First-principles data

Calculations on aluminum nitride with GGA-PBEsol (remark: without LO-TO splitting) yield a top zone-centre optical mode of 715 1/cm. As measured, AlN (F-43m) has a highest zone-centre phonon of 646 cm⁻¹ (film, infrared spectroscopic ellipsometry). With r²SCAN, we obtain for Al4AsSb3 (space group Amm2) an E_f of -0.32 eV/atom. Calculations on KInH2O2 (space group Amm2, No. 38) with GGA-PBE yield a conduction-band effective mass of 0.60 m_e. With PBE+D3(BJ), we obtain for ordered Mo0.5W0.5Se2 (space group P-6m2, No. 187) an E_f of -0.62 eV/atom. With MACE-MPA-0 (machine-learned potential), we obtain for KLi2AuO2 (space group Ama2) a mean atomic volume of 15.6 Å³/atom. Calculations on VTiSi2 (space group P21/m) with MACE-MPA-0 (machine-learned potential) yield a mean atomic volume of 13.8 Å³/atom. With optB88-vdW, we obtain for ZrP (space group Fm-3m) a density of states within about 0.2 eV of the Fermi energy of 0.470 states/eV per atom and an average band velocity magnitude at EF of 7.798 10⁵ m/s. With PET-MAD-S 1.6+D3(BJ) (machine-learned potential), we obtain for La2SSe2 (space group P-6m2, No. 187) (-1.2% (10-10) biaxial strain) a lowest Γ-point phonon frequency excluding acoustic modes (imaginary reported as negative) of -66.20 1/cm.